We ran r2SCAN shifted to the HSE06 gap on CaMg2S3 in #164 and found that its long-wavelength refractive index is 2.20, its electronic contribution to the dielectric constant is 4.84, its index of refraction n for 589 nm light is 2.28, its optical birefringence (λ → ∞) is 0.007, its 589 nm birefringence is 0.008 and its reciprocal dispersive power is 23.

When CdTcO4 in #15 is calculated with r2SCAN shifted to the HSE06 gap, the computed absorption onset energy minus bandgap is 0.36 eV, the direct absorption onset at α = 10 μm⁻¹ is 2.41 eV, the coefficient of direct absorption for 589 nm light is 4.8 per μm and the ideal solar cell efficiency for a 0.5 μm thick absorber with direct absorption only is 17.6 %.

When RbBe2CrF8 in #148 is calculated with r2SCAN+U, the absolute value of the nuclear quadrupole coupling constant of beryllium is 0.534 MHz, the highest ν_NQR(Be) is 0.267 MHz, the Vzz at the Cr nucleus is -0.48 ×10²¹ V/m², the asymmetry parameter of the electric field gradient at Cr is 0.00, the absolute value of the nuclear quadrupole coupling constant of chromium is 1.73 MHz and the highest ν_NQR(Cr) is 0.864 MHz.

We ran r2SCAN on LaY3 in P-6m2 and found that its V/N is 34.9 Å³ per atom.

We ran r2SCAN on PbVO2(SeO3)F in #61 and found that its electron effective mass along a is 29 m₀ and its electron mass parallel to the b-axis is 50 m₀.

When Pd8Au2Al in #12 is calculated with r2SCAN, the mean ε2 over 800–2500 nm (interband only, no Drude term) is 52.

We ran r2SCAN on ZrCo3As2 in C2/m and found that its mean Bader basin volume V_Bader of Zr is 13.7 Å^3, its mean Bader basin volume V_Bader of Co is 11.7 Å^3 and its mean Bader basin volume V_Bader of As is 16.4 Å^3.

When NbPd2Te3 in #11 is calculated with r2SCAN+rVV10, the density of states at the Fermi energy is 0.47 per eV per atom.

When rock-salt erbium arsenide is calculated with r2SCAN, the density of states at the Fermi energy is 0.081 per eV per atom.

When Mg4RhIrGe2 in #187 is calculated with r2SCAN, the ωp is 5.08 eV, the rms Fermi velocity ⟨v_F²⟩^(1/2) is 8.34 ×10⁵ m/s, the ρ0λ product is 17.2 ×10⁻¹⁶ Ω m², the plasma frequency along the direction where it is lowest is 1.39 eV, the maximum Drude plasma frequency is 6.15 eV and the ρ0λ along the best axis is 12.1 ×10⁻¹⁶ Ω m².

When WNi5Ir6 in #71 is calculated with r2SCAN, the average net Bader charge per W atom is 1.30 e, the average net Bader charge per Ni atom is 0.26 e and the average net Bader charge per Ir atom is -0.43 e.

We ran r2SCAN+U shifted to the HSE06 gap on chromium antimonate in #119 and found that its long-wavelength refractive index is 2.00, its electronic contribution to the dielectric constant is 4.00, its index of refraction n for 589 nm light is 2.06, its optical birefringence (λ → ∞) is 0.010, its 589 nm birefringence is 0.013 and its reciprocal dispersive power is 23.

We ran r2SCAN+rVV10 on KFeZrSe3 in #11 and found that its DOS effective mass md* of the conduction band is 1.3 m₀, its conduction band effective density of states Nc at 300 K is 3.6e+19 cm^-3, its CB1–CB2 separation within the CBM spin channel is 0.14 eV, its hole effective mass is 7.4 m₀, its hole DOS mass mdh is 5.2 m₀ and its effective density of states in the valence band at 300 K is 2.9e+20 cm^-3.

When VPt3 in #221 is calculated with r2SCAN + SOC, the total spin magnetisation (μ₀M_spin) is 0.27 T. In experiments on VPt3 (Pm-3m), the saturation moment per atom is 0.025 μB (4.2 K, high-field magnetization to 150 kOe).

We ran r2SCAN on SrBe6ON4 in #15 and found that its b-axis hole mass mh,b is 0.58 m₀ and its hole effective mass along [001] is 1.4 m₀.

We ran r2SCAN+U+rVV10 on Mn3Ga2Cl8 in #12 and found that its mean Bader basin volume V_Bader of Mn is 11.3 Å^3, its mean Bader basin volume V_Bader of Ga is 25.6 Å^3 and its mean Bader basin volume V_Bader of Cl is 30.0 Å^3.